At the DFT-HSE06 level, a (111)-oriented surface of Cs2KMn3F12 [C2/c] (terminated by F (out of CsF2) over F (out of CsF2) and 2 F, from the bulk band edges) shows a conduction band minimum below the vacuum level of 3.9 eV. According to r²SCAN+U+rVV10, Ca2MnI6 [R-3] has a Mn spin moment magnitude (with SOC) of 4.65 μB. At the r²SCAN with HSE06 band edges level, I_Se in RuPSe [P21/c] (at the chemical potential limit most favorable to the defect) shows a defect formation energy E^f for a mid-gap Fermi level of 2.56 eV. According to r²SCAN with HSE06 band edges, O_As in Mg2Si2As3P [C2] (2a site (0, 0.7, 0), most favorable growth conditions for the defect) has a defect formation energy E^f for a mid-gap Fermi level of 2.48 eV. According to DFT-r2SCAN, a (010)-oriented surface of open-framework Si (Si24) (terminated by Si over Si) has an electron work function of 4.8 eV. When Si (phase not stated) is measured, the work function is 4.85 eV (clean surface in vacuum). At the DFT-r2SCAN level, a randomly mixed alloy of Ba2Ta7.5Nb7.5O32 [R-3] shows a mixing enthalpy of -5.0 meV per atom, a solid-solution interaction parameter W of -0.065 eV per shared site, a net spin moment ms of 0.02 μB/atom, a ρ_calc of 7.52 g/cc and a (V − V_Vegard)/V_Vegard of 0.2 %. According to DFT-HSE06, a (10-12)-oriented surface of BiRuSbO6 [P-31c] (terminated by 2 O over 2 O and RuSb, from the bulk band edges) has a valence band maximum below the vacuum level of 6.0 eV. According to r²SCAN+U, Ba2V3O9 [P21] has a V/N of 15 Å³ per atom. Measurements on Ba2V3O9 (P21) find a volume of 14.70 Å³/atom (diffraction). At the DFT-r2SCAN level, Hf migration by the interstitial mechanism in ZrO2 [P21/c] (monoclinic, charge +2) shows a migration energy along [1 0 0] of 2.44 eV, an upper-bound migration energy Em parallel to the (0 1 0) plane of 2.55 eV and an upper-bound estimate of the three-dimensional migration energy barrier of 2.85 eV. According to r²SCAN with HSE06 band edges, V_In in ordered In0.5Al0.5P [P-4m2] has a 0–0 transition energy for electron capture starting from charge state -1 of 1.24 eV, a reorganization energy for electron capture by the q = -1 defect of 0.27 eV, a mean phonon energy of the q → q − 1 electron-capture transition with q = -1 of 29 meV, a Huang–Rhys factor (lower bound) for electron capture in the -1 charge state of 9.3, a classical activation energy for non-radiative electron capture by a centre of charge -1 of 0.87 eV and a luminescence band maximum for radiative capture of an electron by the defect with charge -1 of 0.97 eV. According to r²SCAN+U, a (100)-oriented surface of Ge2MoO6 [C2/c] (terminated by a half-occupied layer of O over Ge, a half-occupied layer of O and O) has a direction-averaged surface stress (tensile positive) of 0.7 N/m. According to r²SCAN with HSE06 band edges, F_Te in La2O2Te [I4/mmm] (at the chemical potential limit most favorable to the defect) has a defect formation energy E^f for a mid-gap Fermi level of 0.15 eV.